* wurtzite InP (space group P63mc): SCAN V/N 25.5 Å3/atom [experiment: InP (F-43m): volume = 25.41 Å³/atom (diffraction)]